Crystal & Functional & Spin magnetic moment of Mn [μ_B] & experiment \\
\hline
half-Heusler MnPtSn & r2SCAN+D4 & 4.06 & ordered moment 3.52 μB (cubic half-Heusler, for Mn, 2 K, powder neutron diffraction) \\